DFT results

## CrPdAu2 (P4/mmm, No. 123), neutral palladium antisite on the gold site, 32-atom supercell
r2SCAN results
avg. 1NN radial relaxation around the defect (+ outward, − inward): -0.021 angstrom
maximum host-atom displacement: 0.038 angstrom

## L12 PdCu3 (Pm-3m, No. 221), lithium dopant on a palladium site, sublattice concentration 1/8
PBEsol results
remark: doubtful
energy of substitution: 0.22 eV

## Mn4CrSe8 (R-3m, No. 166), neutral selenium vacancy defect (3-fold site), 26-atom supercell
PBEsol results
avg. 1NN radial relaxation around the defect (+ outward, − inward): 0.247 angstrom
maximum host-atom displacement: 0.391 angstrom

## Y5CN4 (R-3m, No. 166)
HSE06 results
remark: doubtful: it includes the strain energy of another functional's geometry
formation energy from the elements: -1.44 eV atom⁻¹

## Ba2MgP2 (Cmc2_1, No. 36)
r2SCAN results
formation energy from the elements: -1.20 eV atom⁻¹

## ScTi3In3 (P63/m), (0001) surface, 4.7 Å film
r2SCAN results
WF: 4.19 eV

## LaRhAgGa2 (P4/nmm), (100) surface, 6.5 Å film
PBEsol results
surface energy per unit area: 1.26 J/m2

## V5Cr3 (P4/mmm), (110) surface, 6.1 Å film
PBEsol results
N(E) within ~0.2 eV of E_F: 1.281 states/eV per atom

## Ba2In2Bi2P (010) surface (C2/m, No. 12), 10.8 Å slab
r2SCAN results
WF: 3.49 eV

## Sr2SnO4 (P4_2/ncm, No. 138), lutetium dopant on a strontium site, sublattice concentration 1/8
PBEsol results
theoretical largest spacing between adjacent energy levels near the Fermi level: 2.406 eV
theoretical energy gap between occupied and unoccupied states: 0.000 eV
experiment: undoped Sr2SnO4 (Cmce): optical gap = 4.6 eV (roughly, at an unstated temperature, by optical absorption)

## Ta4MoCr (110) surface (P4/mmm, No. 123), 8.9 Å slab
HSE03 results
theoretical band gap E_g: 0.00 eV

## BaAl2Sn2 (I4/mmm, No. 139)
PET-OMat-S (machine-learned potential) results
shear modulus (VRH average): 9.43 GPa
VRH Young's modulus: 26.10 GPa
C11: 57.86 GPa
C12: 29.24 GPa
C13: 31.02 GPa
C33: 42.58 GPa